DFT results

crystal & symmetry & case & measured & theory & remark & result \\
\hline
fluorite cadmium(II) fluoride & Fm3̄m, #225 & - & static permittivity = 8.33 (fluorite, 298 K) & r2SCAN+D4 & - & static k value 7.8 \\
VWSe4 & - & sheet, +1% biaxial strain in its plane & - & DFT (PBEsol) & doubtful: the run may have ended in a false, metastable or unconverged electronic or spin state & total magnetic moment per atom 0.06 μB/atom \\
alpha-cristobalite silicon dioxide & P4₁2₁2, #92 & - & formation enthalpy = -909.5 kJ/mol (α-cristobalite, 298 K) & DFT (r2SCAN) & - & heat of formation -3.05 eV/atom \\
monoclinic ordered ScCl₁.₅Br₁.₅ & Pm, #6 & - & - & PET-MAD-S 1.6 (machine-learned potential) & - & heat of formation -2.19 eV/atom \\
BaPbSn2O6 & Amm2 & - & - & MACE-MPA-0 (machine-learned potential) & - & cell volume per atom 14.5 Å3/atom \\
CdNi₂Br₆ & - & 2D slab & - & DFT (LDA) & - & valence band maximum below the vacuum level 5.99 eV \\
rhombohedral ordered Cd₀.₇₅Hg₀.₂₅S₀.₂₅Te₀.₇₅ & R3m, #160 & - & - & hybrid DFT (HSE06) & - & computed energy band gap 1.20 eV \\
hcp ruthenium metal & P6₃/mmc, #194 & +2.25% biaxial strain parallel to (0001) & unstrained Ru (P63/mmc): volume = 13.57 Å³/atom (diffraction) & EAM (force field) & - & cell volume per atom 14.2 Å3/atom \\
rhombohedral Bi₂FeAlO₆ & R3, #146 & +0.75% biaxial strain parallel to (0001) & - & DFT (PBE) & - & cell volume per atom 12.4 Å3/atom \\
monoclinic ordered Sn₀.₂₅Si₀.₇₅O₂ & C2, #5 & -3.6% biaxial strain parallel to (001) & - & HSE06@PBE & - & computed minimum direct energy gap 5.353 eV \\
WMoTe4 & P-6m2 & +1.5% biaxial strain in the (0001) plane & - & DFT (LDA) & - & cell volume per atom 24.7 Å3/atom \\
alpha-bismuth triselenide & - & biaxially strained by +1.6% in the (0001) plane, cell otherwise fixed & unstrained Bi2Se3 (R-3m): highest zone-centre phonon = 174.5 cm⁻¹ (single crystal, Raman scattering) & GFN1-xTB (tight binding) & without LO-TO splitting & ω_max(Γ) 204 cm⁻¹ \\
hexagonal FePtSb & P6̄2m, #189 & - & - & SevenNet-l3i5 (machine-learned potential) & - & lowest q = 0 optical phonon frequency ν_opt (minus sign if imaginary) -31.77 cm⁻¹ \\
monoclinic ScInGa₂O₆ & Cm, #8 & - & - & DFT (r2SCAN) & - & computed energy band gap 2.47 eV \\
orthorhombic Sc₂In₂YN₅ & Imm2, #44 & - & - & DFT (LDA) & - & cell volume per atom 12.1 Å3/atom \\
monoclinic ordered Pb₃Hg₀.₅Zn₀.₅Se₄ & P2/m, #10 & - & - & HSE06@PBE & - & computed minimum direct energy gap 1.241 eV \\
trigonal ordered Hf₀.₂₅Zr₀.₇₅Se₂ & P3̄m1, #164 & -0.8% biaxial strain parallel to (0001) & - & PET-OMat-S+D3(BJ) (machine-learned potential) & without LO-TO splitting & ω_max(Γ) 258 cm⁻¹ \\
cubic Mg₄TiSnO₈ & F4̄3m, #216 & - & - & HSEsol & - & computed energy band gap 4.66 eV \\
rhombohedral SnHg₄SeTe₄ & R3m, #160 & - & - & revTPSS & - & electronic density of states near the Fermi level (within about 0.2 eV) 0.366 states/eV per atom \\
monoclinic SnMoS₄ & P2/m, #10 & - & - & rev-vdW-DF2 & - & cell volume per atom 20.6 Å3/atom \\
tetragonal ordered MnSe₀.₂₅Te₀.₇₅ & P4mm, #99 & - & - & MS2 & doubtful: it includes the strain energy of another functional's geometry & heat of formation -0.39 eV/atom \\
Bi₂SeTe₂ & - & 2D slab & - & DFT (LDA) & - & lowest q = 0 optical phonon frequency ν_opt (minus sign if imaginary) 40.26 cm⁻¹ \\
orthorhombic YScAlN₃ & Amm2, #38 & - & - & DFT (PBEsol) & - & cell volume per atom 11.8 Å3/atom \\
monoclinic ordered Sc₀.₅In₀.₅N & C2/m, #12 & - & - & DFT (PBEsol) & - & me* 0.44 m_0 \\
monoclinic ordered ZnTe₀.₇₅S₀.₂₅ & Cm, #8 & - & - & DFT (LDA) & - & me* 0.12 m_0 \\
orthorhombic HfGe₂SiO₈ & Pmmm, #47 & at a pressure of 7.5 GPa & - & PET-OMat-S (machine-learned potential) & - & cell volume per atom 9.9 Å3/atom \\
cubic rubidium cadmium trifluoride & - & +1.5% [001]/[110] shear strain & - & DFT (PBEsol) & - & ⟨dNN⟩ 2.391 Å; minimum first-shell distance around Rb 3.110 Å; longest Rb bond length in the first coordination shell 3.143 Å \\
monoclinic HfSi₃O₈ & P2, #3 & biaxially strained by +1.5% in the (001) plane, cell otherwise fixed & - & DFT (PBE) & - & average in-plane stress (tensile positive) 8.426 GPa \\
monoclinic ordered WSnS₀.₅Se₃.₅ & Pm, #6 & - & - & PBE+D3(BJ) & - & electronic density of states near the Fermi level (within about 0.4 eV) 0.219 states/eV per atom \\
gallium(III) chloride & - & 2D slab & - & DFT (r2SCAN) & - & conduction band minimum below the vacuum level 3.80 eV \\
hexagonal Ag₃Cu₃Sn₂ & P6̄m2, #187 & uniaxially strained by +2.4% along [11̄00], zero transverse strain & - & DFT (r2SCAN) & - & ⟨dNN⟩ 2.796 Å; minimum first-shell distance around Sn 2.849 Å; longest Sn bond length in the first coordination shell 2.975 Å \\
rhombohedral Nb₃Mo₃CoAg & R3, #146 & - & - & DFT (r2SCAN) & - & total magnetic moment per atom 0.27 μB/atom \\